First-principles data

TiTaGe2Si2 (F222, No. 22) by PBEsol => average volume per atom 14.9 Å³/atom
ScGeSbTe4 (R3m, No. 160), (0001)-plane biaxial strain: +2% by rVV10 => average volume per atom 32.1 Å³/atom
FeNi2 (I4/mmm) by r2SCAN => average volume per atom 10.9 Å³/atom
ordered ZnSe0.5Te0.5 (P3m1, No. 156) by PBE => average volume per atom 26.6 Å³/atom
KAlHf2O6 (P4/mmm, No. 123) by r2SCAN => average volume per atom 13.1 Å³/atom
TaVCN (P3m1), +4.5% biaxial strain in the (10-10) plane by PET-OMat-S (machine-learned potential) => average volume per atom 10.8 Å³/atom
LiAg3H4F8 (R-3m, No. 166) by LDA => average volume per atom 11.6 Å³/atom
Ti3Ta3Al2C4 (P-3m1, No. 164) by r2SCAN => average volume per atom 12.9 Å³/atom
ordered Si0.5Ge0.25Sn0.25 (P3m1, No. 156) by MACE-MPA-0 (machine-learned potential) => average volume per atom 24.8 Å³/atom
Y4Ga3AlN8 (P-4, No. 81) by PBE => average volume per atom 14.3 Å³/atom
Ga3O4 (Fd-3m, No. 227), under uniaxial strain of -0.8% in the [001] direction by PBE => average volume per atom 11.4 Å³/atom
InGaN2 (P3m1), -3% biaxial strain in the (11-20) plane by GFN1-xTB (tight binding) => average volume per atom 14.5 Å³/atom
Pd3Ni4Ge4Si (I4mm, No. 107), (001)-plane biaxial strain: +1% by WC => average volume per atom 13.9 Å³/atom
Hf2TiN2O (I4/mmm, No. 139), P = 8 GPa by PBEsol => average volume per atom 10.5 Å³/atom
ordered Hf0.5Ti0.5S2 (P-3m1, No. 164) by PBE+D3(BJ) => average volume per atom 19.9 Å³/atom
LaIn3 (Pm-3m, No. 221) by PBE => average volume per atom 27.7 Å³/atom
rock salt LiH by PBE => average volume per atom 8.1 Å³/atom; vs observed: volume = 8.16 Å³/atom (diffraction)
BaCaSn2O6 (P4/mmm, No. 123) by PBE => average volume per atom 14.1 Å³/atom
half-Heusler TiPtGe (F-43m, No. 216), (111)-plane biaxial strain: +1% by PBEsol => average volume per atom 17.5 Å³/atom
NaBa4Bi3O (I4/mcm), +2% uniaxial strain along [001] by PBEsol => average volume per atom 36.0 Å³/atom
Al2B2N3Sb (P3m1, No. 156), P = 10 GPa by PET-OMAD-S (machine-learned potential) => average volume per atom 10.5 Å³/atom
NbWS3Te (Pmm2), +1.6% uniaxial strain along [001] by PBE+D3(BJ) => average volume per atom 19.7 Å³/atom
ordered Ta1.5Nb1.5Ge (R32, No. 155), under uniaxial strain of -1.5% in the [0001] direction by PET-OMAD-S (machine-learned potential) => average volume per atom 16.6 Å³/atom
AgCuPtSn (F-43m, No. 216) by PBE => average volume per atom 16.8 Å³/atom
VPtNi (Pmmm, No. 47), (001)-plane biaxial strain: -3% by MACE-MPA-0 (machine-learned potential) => average volume per atom 12.8 Å³/atom
Ag12Sn3Sb (Pmm2) by r2SCAN => average volume per atom 19.0 Å³/atom
Cs2Zn3N2Te (P6/mmm, No. 191) by MACE-MPA-0 (machine-learned potential) => average volume per atom 30.2 Å³/atom
Sr2TiSnO6 (P4/mmm, No. 123), P = 8 GPa by CHGNet 0.3.0+D3(BJ) (machine-learned potential) => average volume per atom 12.3 Å³/atom
PdNiGeSi (Pm, No. 6), (001)-plane biaxial strain: +3% by SevenNet-0 (machine-learned potential) (remark: doubtful: it relaxed to a cell whose proportions differ from the given one's by over 8%) => average volume per atom 14.5 Å³/atom
Nb3Co2NiSi3 (P3m1) by PET-OMat-S (machine-learned potential) => average volume per atom 15.3 Å³/atom
ordered In0.75Ga0.25Te (I422, No. 97), (110)-plane biaxial strain: +1.5% by PET-MAD-S 1.6 (machine-learned potential) => average volume per atom 32.8 Å³/atom
RuRhAl2 (Fm-3m) by MS2 => average volume per atom 13.2 Å³/atom